Calculated properties

At the optB88-vdW level, perovskite barium zirconium sulfide shows a volume of 25.1 Å³ per atom.
At the PBE level, CuV2S4 (space group Fd-3m) shows a longitudinal speed of sound of 5.81 km/s, a transverse speed of sound of 2.88 km/s and a Debye temperature of 374 K.
At the B3LYP level, rutile manganese(II) fluoride (DFT+U geometry obtained with the r2SCAN functional) shows a calculated least direct gap of 4.92 eV. Experiment gives it a band gap of 9.0 eV (rutile).
According to HSE06, 8H hexagonal perovskite LiBa4Ta3O12 has a calculated least direct gap of 4.73 eV.
At the revTPSS level, alpha-cesium lead chloride shows an isotropic shear modulus of 9.47 GPa, an isotropic Young's modulus of 24.9 GPa, an isotropic Poisson's ratio of 0.314, an elastic constant C11 of 52.1 GPa, an elastic constant C12 of 7.3 GPa and an elastic constant C13 of 7.3 GPa. As measured, CsPbCl3 (Pm-3m) has a shear modulus of 5.67 GPa (cubic perovskite, single crystal, 323 K, isotropic Hill average from single-crystal elastic constants, ultrasonic pulse) and a Poisson's ratio of 0.373 (cubic perovskite, 323 K, Hill average of single-crystal constants, pulse ultrasonic elastic constants).
At the AM05 level, the sodium ytterbium sulfide NaYbS2 (space group #166) shows a volume of 21.9 Å³ per atom. Experimentally, it has a volume of 21.68 Å³/atom (293 K, diffraction).
According to r2SCAN+D3, monazite-type cerium(III) phosphate has a lattice constant a of 6.457 Å, a lattice constant b of 7.019 Å, a lattice constant c of 8.195 Å and a cell angle β of 126.40 degrees. Measurements on it find b = 7.016 Å (diffraction, on the paper's own axes).
According to PBE0, Ba5Ta4O15 (space group P-3m1) has an energy of formation of -3.15 eV per atom.